[PBE] In₄HgZnS₈ in No. 216: ΔHf = -0.5 eV atom⁻¹
[PET-OMAD-S (machine-learned potential)] Ga₂ZrScGe₂ in No. 38: ΔHf = -0.6 eV atom⁻¹
[PBEsol] MnRbTe₂ in No. 119: ΔHf = -0.4 eV atom⁻¹
[PBE+D3(BJ)] ZnCd3Se4 in I-42m: ΔHf = -0.4 eV atom⁻¹
[PBEsol] HgCd₄Te₅ in No. 160: ΔHf = -0.3 eV atom⁻¹
[PET-OMAD-S (machine-learned potential)] Ru₃AlHf₂ in No. 164: ΔHf = -0.8 eV atom⁻¹
[SevenNet-l3i5 (machine-learned potential)] Sn₄S₅Te₃ in No. 8: ΔHf = -0.2 eV atom⁻¹
[SCAN] beta-silicon nitride (remark: doubtful: it includes the strain energy of another functional's geometry): ΔHf = -1.3 eV atom⁻¹ [experiment: formation enthalpy = -828 kJ/mol (powder, 298.15 K, fluorine combustion calorimetry)]
[PBE] Ga₄Al₂ZnAgHf₄ in No. 2 (remark: doubtful: it includes the strain energy of another functional's geometry): ΔHf = -0.4 eV atom⁻¹
[r2SCAN+SOC] WTaSi₄ in No. 65 (remark: doubtful: it includes the strain energy of another functional's geometry): ΔHf = -0.3 eV atom⁻¹
[PBEsol] Ga₂Na₂SiGe₃O₁₂ in No. 1: ΔHf = -2.0 eV atom⁻¹
[RPBE] Cd₂SeTe in No. 156 (remark: doubtful: it includes the strain energy of another functional's geometry): ΔHf = -0.5 eV atom⁻¹
[LDA] epsilon-Ti2N in P42/mnm (remark: doubtful: it includes the strain energy of another functional's geometry): ΔHf = -1.6 eV atom⁻¹ [experiment: formation enthalpy = -397.4 kJ/mol (handbook value quoted as experimental)]
[r2SCAN] Al₂Ga₂InAsP₄ in No. 8 (remark: doubtful: it includes the strain energy of another functional's geometry): ΔHf = -0.5 eV atom⁻¹
[PET-OMat-S (machine-learned potential)] Al₃Ga₄As₆Sb in No. 119: ΔHf = -0.3 eV atom⁻¹
[revPBE] PdLaKO₃ in No. 12 (remark: doubtful: it includes the strain energy of another functional's geometry): ΔHf = -1.8 eV atom⁻¹